DFT results

crystal  space group  functional  remark  cell volume per atom [Å³/atom]  lab value
thiospinel zinc thiochromite  -  r2SCAN  -  18  volume = 17.72 Å³/atom (diffraction)
B20 iron monogermanide  -  r2SCAN+D3  -  13  volume = 12.89 Å³/atom (diffraction)
calomel (dimercury dichloride)  -  MS2  -  28  volume = 27.35 Å³/atom (diffraction)
orthorhombic dinickel silicide  -  LAK  -  11  volume = 10.87 Å³/atom (diffraction)
YIG (yttrium iron garnet)  -  BEEF-vdW  -  12  volume = 11.79 Å³/atom (diffraction)
Cs1 Hg1 Se3 Y1  Cmcm  optB86b-vdW  -  31  volume = 30.65 Å³/atom (153 K, diffraction)
Al3 H3 Mn2 O14 Si3  P2₁/m  r2SCAN+D3  D3 may have made this false  9  volume = 9.33 Å³/atom (diffraction)
Co2SiO4  Pnma  vdW-DF3-opt2  -  10  volume = 10.51 Å³/atom (55 K, diffraction)
M'-yttrium orthotantalate  -  optB86b-vdW  -  12  volume = 12.21 Å³/atom (diffraction)
ytterbium hexaboride (YbB₆)  Pm3̄m  PBE0  -  10  -
sodium hydride (NaH)  Fm3̄m  HSE06  -  14  volume = 14.53 Å³/atom (diffraction)
otavite (CdCO3)  R-3c  rVV10  -  12  volume = 11.39 Å³/atom (diffraction)
yttrium tetraboride (YB₄)  P4/mbm  HSE06  -  10  volume = 10.16 Å³/atom (diffraction)
pentaniobium trisilicide (Nb₅Si₃)  I4/mcm  r2SCANh  -  16  volume = 15.91 Å³/atom (diffraction)
NaCl-type terbium mononitride  -  vdW-DF3-opt2  -  15  volume = 15.01 Å³/atom (diffraction)
thorium oxide telluride (ThOTe)  P4/nmm  r2SCAN  it relaxed far from the starting structure  24  volume = 21.27 Å³/atom (100 K, diffraction)
MgCu2  Fd-3m  r2SCAN-L  -  14  volume = 14.42 Å³/atom (diffraction)
Ba2 Cl1 Cs1 S4 Sn1  P2₁/c  BEEF-vdW  -  33  volume = 30.44 Å³/atom (153 K, diffraction)
Cs1 Ho1 Te3 Zn1  Cmcm  r2SCAN+D4  -  36  volume = 35.31 Å³/atom (153 K, diffraction)
rock salt hafnium mononitride  -  revTPSS  -  12  volume = 11.53 Å³/atom (diffraction)
Ba4Ru3O10  Cmce  rev-vdW-DF2  -  15  -
hexagonal phosphorus(V) oxide  -  PBE+D3  -  15  volume = 14.59 Å³/atom (diffraction)
Ba1 O5 Sm2 Zn1  Pnma  r2SCAN+D3  -  14  volume = 14.66 Å³/atom (diffraction)
monoclinic Berthollet's salt  P2₁/m  PBE+D3  -  18  volume = 17.05 Å³/atom (diffraction)
Al1 C3 Ta4  P6₃/mmc  SCAN  -  13  volume = 12.64 Å³/atom (293 K, diffraction)
C15 LuFe₂  -  r2SCAN  -  16  -
brannerite-type MgV2O6  C2/m  rev-vdW-DF2  -  11  volume = 11.28 Å³/atom (diffraction)
AlB2-type scandium diboride  -  MACE-MPA-0 (a learned potential that was trained on PBE), at its own relaxed structure and not DFT's  -  10  volume = 10.08 Å³/atom (diffraction)
B2 ZrRu  Pm3̄m  vdW-DF3-opt2  -  17  volume = 17.21 Å³/atom (diffraction)
Cs1 S2 Sb1  P2₁/c  rVV10  -  33  volume = 32.64 Å³/atom (diffraction)
Mn2Mo3O8  P63mc  PBE0  -  11  volume = 11.50 Å³/atom (diffraction)
YAu2  I4/mmm  optB86b-vdW  -  21  -